WC gives InIrZrMg (F-43m, #216) a CBM effective mass of 1.08 m₀.
DFT (r2SCAN) predicts that Ti6As (P-31m, #162) has an enthalpy of formation of -0.13 eV atom⁻¹.
hybrid DFT (HSE06) predicts that AgTi (Pm-3m, #221) has a total magnetic moment per atom of 0.68 μB per atom.
HISS predicts that Sr8RuIr3 (Pm-3m) (+1% uniaxial strain along [111]) has a calculated Eg of 0.00 eV.
DFT-PBEsol predicts that Ca3MnC4 (C2/m) has a near-Fermi-level density of states (DOS, window half-width ≈ 0.2 eV) of 0.397 states/eV per atom, a spin polarisation in the vicinity of the Fermi level of -42.36 %, an isotropic shear modulus μ (Hill approximation) of 36.99 GPa, a Hill Young's modulus EH of 94.23 GPa, a highest spin moment of any atom of 2.054 Bohr magnetons and a Voigt-Reuss-Hill Poisson ratio ν_VRH of 0.274.
MACE-MPA-0 (machine-learned potential) predicts that rutile molybdenum dioxide (P4_2/mnm, #136) has a minimum optical phonon frequency ω_min at the Γ point (imaginary modes negative) of 122.2 cm⁻¹.
hybrid DFT (HSE06) predicts that CuMoCo (P4/nmm, #129) has a V/N of 12.6 Å^3/atom.
MACE-MPA-0 (machine-learned potential) predicts that Cu3Ag2 (R-3m, #166) has a C44 of 27.81 GPa, a Voigt-Reuss-Hill Poisson ratio ν_VRH of 0.320, an aggregate compressional wave velocity VP of 3.948 km/s, a polycrystalline transverse sound velocity of 2.032 km/s and a ΘD (elastic) of 271.0 K.
PET-OMat-S (machine-learned potential) predicts that Al3Cu2La (P6/mmm, #191) has an isotropic shear modulus μ (Hill approximation) of 57.10 GPa, a Hill Young's modulus EH of 140.8 GPa, a C11 of 147.8 GPa, a C12 of 48.07 GPa, a C13 of 59.30 GPa and a C33 of 164.3 GPa.
BEEF-vdW gives ordered Zr0.5Ti0.5Te2Br2 (C2, #5) a CBM effective mass of 0.76 m₀.
PBEsol+D3(BJ) predicts that perovskite cesium calcium chloride has a V/N of 29.4 Å^3/atom.
SCAN+rVV10 predicts that GaPt2Mg (I4/mmm, #139) has a V/N of 14.4 Å^3/atom.
DFT (LDA) gives Bi2SnSe2Te2 (R3m, #160) (under biaxial strain of -0.8% in the (0001) plane) a calculated Eg of 0.00 eV.
hybrid DFT (HSE06) predicts that KB3S5 (P1, #1) (-2.4% strain applied along the [010] axis) has an a-axis length of 5.471 angstrom, a b of 5.913 angstrom, a theoretical density of 2.031 g/cm^3, an average nearest-neighbour interatomic distance of 1.973 angstrom, a minimum distance from B to its nearest neighbors of 1.762 angstrom and a distance from boron to the furthest atom in its first coordination sphere of 1.952 angstrom.
In experiments on Sc2Co (I4/mcm), the formation enthalpy is -80.09 kJ/mol (powder, direct synthesis calorimetry). DFT (r2SCAN) predicts that Sc2Co (I4/mcm, #140) has an enthalpy of formation of -0.16 eV atom⁻¹.
DFT (r2SCAN) gives Os2SrO6 (P-31m, #162) a V/N of 13.9 Å^3/atom.
DFT-PBEsol predicts that ordered Sn0.125Si0.875C (P-4m2, #115) (remark: doubtful) has a low-frequency dielectric constant of 11.0.
DFT (LDA) gives Sn2ZrS5Se (P3m1, #156) (under biaxial strain of +1.6% in the (0001) plane, other dimensions fixed) an E(ε) − E(0) of 5.844 meV atom⁻¹ and a mean in-plane stress (negative in compression) of 2.589 GPa.
In experiments on NiGe (Pnma), the volume is 13.40 Å³/atom (diffraction). DFT (r2SCAN) predicts that NiGe (P213) has a V/N of 12.7 Å^3/atom.
PET-MAD-S 1.6 (machine-learned potential) gives Al6ZnSr2 (C2/m, #12) an enthalpy of formation of -0.18 eV atom⁻¹.
hybrid DFT (HSE06) gives Ru3Zr2Hf (P4/mmm, #123) (-4.5% strain applied along the [001] axis) a near-Fermi-level density of states (DOS, window half-width ≈ 0.2 eV) of 0.204 states/eV per atom, an E(ε) − E(0) of 42.85 meV atom⁻¹ and an applied uniaxial stress (σ > 0 for tension) of -18.12 GPa.
Experiment gives Pd3Zr (P63/mmc) a formation enthalpy of -338 kJ/mol. AM05 predicts that Pd3Zr (I4/mmm, #139) has an enthalpy of formation of -0.79 eV atom⁻¹.
optPBE-vdW gives GaIn2Te2Se (P-3m1, #164) (under biaxial strain of -1.5% in the (11-20) plane) a calculated Eg of 0.00 eV.
PET-OMAD-S (machine-learned potential) predicts that Pt2Zr2Ca (I4/mmm, #139) has a minimum optical phonon frequency ω_min at the Γ point (imaginary modes negative) of 99.27 cm⁻¹.